Calculated properties

Formula, Symmetry, System, Theory, Remark, Result, measured
Fr2RbBiH3F3, Fmm2, -, LAK, doubtful: it includes the strain energy of another functional's geometry, formation energy -1.46 eV atom⁻¹, -
FeNi3Al4, P4/mmm, +2.4% (100) biaxial strain, LDA, -, electronic DOS in a window of about ±0.2 eV centered on the Fermi energy 0.604 states/eV per atom, -
LaAgMo2O8 (silver lanthanum molybdate), I-4, -1.5% (001) biaxial strain, DD-RSH-CAM, -, calculated lowest direct band-gap energy E_dir 5.417 eV, -
RhSn2, I4/mcm, +1% biaxial strain in the (001) plane, HISS, without LO-TO splitting, highest Γ-point phonon frequency 246 cm-1, -
CsRbKIrBr6, F-43m, -, rev-vdW-DF2, doubtful: the cell and its end members may not have kept one structure, formation energy referenced to the Fm-3m phases of Cs2KIrBr6 and Rb2KIrBr6 0.578 meV per atom, -
AgCd2GaTe4, I-42m, -0.5% (001) biaxial strain, PET-OMAD-S (machine-learned potential), -, cell volume per atom 32.0 Å3/atom, -
Sb3GaP4, P3m1, -, r²SCAN+D4+SOC, -, calculated lowest direct band-gap energy E_dir 0.781 eV, -
CoSn2, I4/mcm, "+2.4% uniaxial strain along [100], other dimensions held", HSE06, -, lowest optical phonon frequency at Γ (imaginary shown as negative) 96.20 cm-1, -
MgPbF6, Fm-3m, -, HSE06, -, calculated lowest direct band-gap energy E_dir 5.297 eV, -
KBO2, I-42d, -, r2SCAN, -, formation energy -2.25 eV atom⁻¹, "KBO2 (R-3c): formation enthalpy = -981.6 kJ/mol, or -2.543 eV/atom (298.15 K)"
Ga2TaBiO8, Cmmm, -, SevenNet-l3i5 (machine-learned potential), -, lowest optical phonon frequency at Γ (imaginary shown as negative) 68.05 cm-1, -
chalcopyrite copper gallium diselenide, I-42d, -, PET-OMat-S (machine-learned potential), -, cell volume per atom 22.6 Å3/atom, "volume = 21.76 Å³/atom (293 K, diffraction)"
AuMgBi, R-3m, -, PBEsol, without LO-TO splitting, highest Γ-point phonon frequency 236 cm-1, -
CuAlS2 (copper aluminum disulfide), Pm, under 0.5 GPa pressure, r²SCAN+D3(BJ), -, cell volume per atom 18.1 Å3/atom, CuAlS2 (I-42d) at ambient pressure: volume = 18.38 Å³/atom (diffraction)
WPtNi, I4mm, -, r2SCAN, -, cell volume per atom 13.8 Å3/atom, -
ordered Cd0.25Zn0.75Se, Pmm2, -, MS0, -, cell volume per atom 24.3 Å3/atom, -
Zr2AuAg, P4/mmm, in the unit cell of Zr2AuZn, vdW-DF3-opt2, -, calculated VBM–CBM gap 0.00 eV, -
MnNi5, P4/mmm, -, PBEsol, not the ground state, electronic DOS in a window of about ±0.2 eV centered on the Fermi energy 1.708 states/eV per atom; spin polarisation of the electronic states near the Fermi level -36.01 %; VRH shear modulus G 115.0 GPa; modulus of elasticity (Hill average) 289.9 GPa; C11 383.9 GPa; C12 56.14 GPa, -
TlScF6, R-3, uniaxial [0001] strain of +2.4%, PBEsol, -, "total energy per atom referenced to zero strain 0.825 meV per atom; uniaxial stress (+ tensile, − compressive) 0.746 GPa", -
AgCr4NiS8, F-43m, in the unit cell of AgCr4NiSe8, HSE06, doubtful, calculated VBM–CBM gap 0.28 eV, -
CsRb2AgF4, Imm2, -, HSE06, -, calculated VBM–CBM gap 4.02 eV, -
cesium sodium iron chloride double perovskite, Fm-3m, +0.75% [001]/[110] shear strain, PBEsol, -, total magnetic moment per atom 0.50 Bohr magnetons per atom, -
ScHfMo4, F-43m, under 2.5 GPa pressure, HSE06, -, calculated VBM–CBM gap 0.00 eV, -
Y4NO3, Pm-3m, -, HSE06, -, calculated VBM–CBM gap 0.00 eV, -
CuGeNO, Pmmn, -, MACE-MPA-0 (machine-learned potential), doubtful: it relaxed to a cell whose proportions differ from the given one's by over 8%, formation energy -0.29 eV atom⁻¹, -
TaVWRu, P4mm, -, MACE-MPA-0 (machine-learned potential), -, lowest optical phonon frequency at Γ (imaginary shown as negative) 122.9 cm-1, -
In2AlN3, P-3m1, -, PBEsol+D3, -, calculated lowest direct band-gap energy E_dir 1.139 eV, -
YScCu2O2Se2, P4mm, -, PBEsol, -, lowest optical phonon frequency at Γ (imaginary shown as negative) 53.00 cm-1, -
BaAlSiN3, P21, -, PET-MAD-S 1.6 (machine-learned potential), -, cell volume per atom 12.7 Å3/atom, -
CsKHfF6, P312, -, rev-vdW-DF2, -, CBM effective mass 0.61 m_e, -
LaAuZn2, R3m, -, r2SCAN, -, intrinsic resistivity at 300 K 87.3 uOhm cm, -
WSe3 (tungsten triselenide), Im-3, -1% (001) biaxial strain, GFN1-xTB (tight binding), without LO-TO splitting, highest Γ-point phonon frequency 294 cm-1, -